DFT results

1. PbAlS2F (P4/mmm): PBEsol formation energy -1.42 eV per atom
2. RuCoNiSi6 (P3m1), +2% biaxial strain in the (0001) plane: PBEsol volume 13.7 Å³ per atom
3. Ga6AlInP8 (Pm), -0.8% uniaxial strain along [010]: PBE calculated band gap 1.30 eV
4. antifluorite K2Se (Fm-3m): GW (G₀W₀@PBEsol) calculated band gap 3.60 eV
5. InAlO3 (R32), -3.6% biaxial strain in the (10-10) plane: PBE lattice constant c 13.28 Å, density 6.023 g/cm³, mean distance to the nearest neighbour 1.945 Å, shortest distance from Al to its first shell of neighbours 1.876 Å, longest distance from Al to its first shell of neighbours 2.009 Å, strain normal to the (10-10) plane 3.260 %
6. Mn5FeSn2 (Amm2), uniaxially strained by +1% along [010]: PBEsol volume 13.2 Å³ per atom
7. MoNi (P4/mmm), (001)-plane biaxial strain: -0.8%: r²SCAN density of states within about 0.2 eV of the Fermi level 1.016 states/eV per atom, mean Fermi velocity 4.067 10⁵ m/s, energy relative to the unstrained cell 1.881 meV/atom, mean in-plane stress, positive in tension -2.087 GPa
8. Sr3HfZrO7 (I4mm), fixed Sr3HfTiO7 cell: PBE calculated smallest direct gap 3.622 eV
9. ZrSnSSe3 (P3m1), (0001)-plane biaxial strain: +2%: PBE+D3(BJ) lattice constant a 3.834 Å, lattice constant c 11.83 Å, density 5.280 g/cm³, mean distance to the nearest neighbour 2.679 Å, shortest distance from Se to its first shell of neighbours 2.726 Å, longest distance from Se to its first shell of neighbours 2.728 Å
10. Cu4In3Sn (Pmm2): r²SCAN lattice constant a 3.510 Å, lattice constant b 4.102 Å, lattice constant c 9.810 Å, density 8.434 g/cm³, mean distance to the nearest neighbour 2.622 Å, shortest distance from Sn to its first shell of neighbours 2.724 Å
11. TaWSe4 (P-6m2): LDA+SOC density of states within about 0.2 eV of the Fermi level 0.415 states/eV per atom
12. NaBiTi2O6 (C2/m): r²SCAN mean electron effective mass 1.63 electron masses
13. GaAlSb2 (P3m1): PBEsol density 4.877 g/cm³, mean distance to the nearest neighbour 2.656 Å, lattice constant a 4.329 Å, lattice constant c 7.136 Å, mean distance from the Sb site to its 4 nearest neighbours 2.659 Å
14. Li2CdZnP2 (R3m), (0001)-plane biaxial strain: -2%: PBEsol (remark: without LO-TO splitting) highest zone-center phonon frequency 393 cm⁻¹
15. Co3PtSiGe (Pm): LDA (remark: doubtful: it includes the strain energy of another functional's geometry) formation energy -0.36 eV per atom
16. AgSe2NbO7 (Cmcm): r2SCAN+D3(BJ) volume 13.8 Å³ per atom [measured: volume 14.10 Å³/atom (293 K, diffraction)]